compound & symmetry & method & result & lab value \\
\hline
tetragonal ordered Mg$_{0.25}$Hg$_{0.5}$Zn$_{0.25}$Se & I$\bar{4}$, tetragonal & HSE06 & calculated direct gap E$_{g}$^dir 1.35 eV; calculated SOC-corrected band gap 1.24 eV & - \\
monoclinic OsTh$_{3}$Te$_{2}$ (131) surface & C2/m, monoclinic & r2SCAN+rVV10 & vacuum work function 3.36 eV & - \\
U & Cmcm & r²SCAN & modulus of rigidity 122 GPa; modulus of elasticity in tension 292 GPa & shear modulus 70.61 GPa (A20), Young's modulus 202.6 GPa (single crystal, 300 K, isotropic average of measured single-crystal elastic constants) \\
orthorhombic CuGeAsTe & Pmn2$_{1}$, orthorhombic & r2SCAN+rVV10 & ρ$_{calc}$ 5.86 g/cm^3; E$_{hull}$ (compound itself excluded from the hull) 15 meV atom⁻¹; crystal binding energy relative to isolated atoms 3.51 eV per atom; total density of states (TDOS) at E$_{F}$ 0.15 per eV per atom & - \\
monoclinic ordered In$_{1.75}$Ga$_{0.25}$O$_{3}$ & C2/c, monoclinic & r²SCAN & compression modulus 172 GPa & - \\
orthorhombic Cs$_{10}$AsPS$_{8}$Cl$_{4}$ & Imm2, orthorhombic & HSEsol & volume per atom 38.3 Å³ per atom & - \\
orthorhombic Al$_{4}$La$_{2}$O$_{9}$ (021) surface & Pbam, orthorhombic & r²SCAN & surface energy γ 1.16 J m-2 & - \\
tetragonal AlSc$_{2}$H$_{2}$ & I4/mmm, tetragonal & r²SCAN & net spin moment 0.00 μ_B/atom & - \\